[r2SCAN+rVV10] Cl2Mo5O14 (No. 8): bulk modulus = 39 GPa
[r2SCAN meta-GGA] ScCrSi (P4/nmm): bulk modulus = 98 GPa
[r2SCAN meta-GGA] CrNaTe2 (No. 186): bulk modulus = 39 GPa
[r2SCAN+rVV10] Bi2CdInRb (No. 11): bulk modulus = 24 GPa
[r2SCAN meta-GGA] Ba2SiP4 (I-42d): bulk modulus = 53 GPa
[r2SCAN meta-GGA] Mg4N8Ti3V (No. 166): bulk modulus = 213 GPa
[r2SCAN meta-GGA] Mo6CrRe2C9 (P-62m): bulk modulus = 381 GPa
[r2SCAN meta-GGA] Al4CN2O (No. 31): bulk modulus = 186 GPa
[r2SCAN+U] O5V2Zr (No. 9): bulk modulus = 192 GPa
[r2SCAN meta-GGA] LiO3Sc2 (No. 71): bulk modulus = 160 GPa
[r2SCAN meta-GGA] AgNbO3 (C2/c): bulk modulus = 39 GPa
[r2SCAN meta-GGA] C6Si2Sn2Ti9 (No. 164): bulk modulus = 163 GPa
[r2SCAN+rVV10] Ba2S5Se3Ta4 (No. 26): bulk modulus = 79 GPa
[r2SCAN meta-GGA] Co7Fe6Ni10O40Si7 (No. 8): bulk modulus = 208 GPa
[r2SCAN meta-GGA] CaLaNbO6Ti (No. 9): bulk modulus = 177 GPa
[r2SCAN meta-GGA] tongbaite (trichromium dicarbide), no spin: bulk modulus = 341 GPa [lab value: Cr3C2 (Pnma): bulk modulus 292 GPa (powder, synchrotron XRD in a diamond anvil cell to 44.5 GPa)]